HP2-silicon disulfide, sodium atom occupying a silicon lattice site (site 3 of 3), 1 in 12; DFT-PBEsol; theoretical largest E_g near the Fermi energy: 1.566 eV; theoretical E_gap (HOMO-LUMO): 0.452 eV
orthorhombic K2PdO2 (space group #36), neutral vacant palladium site, 30-atom cell; DD-r²SCANH (remark: doubtful); theoretical largest E_g near the Fermi energy: 1.787 eV
tetragonal strontium orthostannate (space group #138), lutetium atom occupying a strontium lattice site, 1 in 8; hybrid DFT (HSE06); theoretical largest E_g near the Fermi energy: 3.680 eV; theoretical E_gap (HOMO-LUMO): 0.000 eV [experimental value: undoped Sr2SnO4 (Cmce): optical gap 4.6 eV (roughly, at an unstated temperature, by optical absorption)]
trigonal In5AlP2As4 (space group #156); hybrid DFT (HSE06); theoretical largest E_g near the Fermi energy: 0.859 eV; theoretical E_gap (HOMO-LUMO): 0.859 eV